DFT results

Ni2Ge (P63/mmc, hexagonal) by AM05 => volume per atom 11.4 Å3/atom
LiInO (C2/m, monoclinic) by PBE => volume per atom 16.9 Å3/atom
AlIn2As2Sb (P3m1, trigonal), 1 GPa by LDA => volume per atom 27.0 Å3/atom
Nb2Hf (Fd-3m, cubic) by PBEsol => volume per atom 19.2 Å3/atom
In3GaP4 (I-43m) by PBE => volume per atom 20.7 Å3/atom
CO2 (P3121, trigonal) by CHGNet 0.3.0 (machine-learned potential) => volume per atom 7.4 Å3/atom; vs experimental value: CO2 (Pa-3): volume = 14.82 Å³/atom (150 K, diffraction)
Ti2AlCu (P4mm) by PBEsol => volume per atom 14.8 Å3/atom
W3ZrSi5 (Cm) by r²SCAN => volume per atom 15.0 Å3/atom